Computed values

When demicheleite-(Br) (bismuth sulfide bromide) (+1.5% biaxial strain parallel to (100)) is calculated with PBE+D3, the calculated direct band gap is 1.806 eV. In experiments on BiSBr (Pnma), the smallest direct gap is 2.03 eV (film, photothermal deflection spectroscopy). We ran SCAN on tetragonal Cl4MgSr (space group P4/mmm) and found that its calculated direct band gap is 3.874 eV. When orthorhombic Al2O5Zr (space group Cmcm) (+2% biaxial strain parallel to (001)) is calculated with r²SCAN, the calculated direct band gap is 5.387 eV. When In4SeS3 (space group P3m1) is calculated with PBE0@PBE, the calculated direct band gap is 2.044 eV. When 8H-silicon carbide is calculated with r2SCAN+D3(BJ), the calculated direct band gap is 3.275 eV. When SiC (3C, F-43m) is measured, the smallest direct gap is 6.0 eV (298 K). We ran PBE0 on trigonal AlIn2N3 (space group P-3m1) and found that its calculated direct band gap is 2.746 eV. When Tl3VSe4 (space group I-43m) is calculated with LAK, the calculated direct band gap is 1.842 eV. We ran r2SCAN+rVV10 on tetragonal CdMoO6Te (space group P-42_1m) (-1.2% biaxial strain parallel to (001)) and found that its calculated direct band gap is 3.439 eV. Experiment gives unstrained CdMoO6Te (tetragonal, P-421m) a band gap of 3.59 eV. We ran GGA-PBEsol on a sheet of Hf3S8Ti (both in-plane lattice constants changed by +1%) and found that its calculated direct band gap is 0.635 eV. When tetragonal BiO2TeY (space group I4mm) is calculated with LDA, the calculated direct band gap is 1.540 eV. When Cd5S3Se2 (space group R3m) is calculated with AM05, the calculated direct band gap is 0.666 eV. We ran HSE06@PBE on tetragonal Mg2N4SiSn (space group I-4) and found that its calculated direct band gap is 3.834 eV. When tetragonal CdO2Sn (space group P4mm) is calculated with HSE06@PBE, the calculated direct band gap is 1.407 eV. When tetragonal tungsten triselenide (space group P4/mbm) (+1.5% biaxial strain parallel to (001)) is calculated with PBE+D3(BJ), the calculated direct band gap is 0.435 eV. We ran LDA on α-tin(II) sulfide (remark: doubtful) and found that its calculated direct band gap is 1.031 eV. In experiments on it, the smallest direct gap is 1.5 eV (orthorhombic alpha). When B4PAs2Sb (space group Pmm2) is calculated with GW (G0W0 from PBE), the calculated direct band gap is 1.326 eV.